Calculated properties

Crystal  Symmetry  lab value  Theory  V/N [A^3/atom]
triclinic CuSnF6 (copper tin fluoride)  P-1  volume 13.44 Å³/atom (diffraction)  DFT (r2SCAN)  13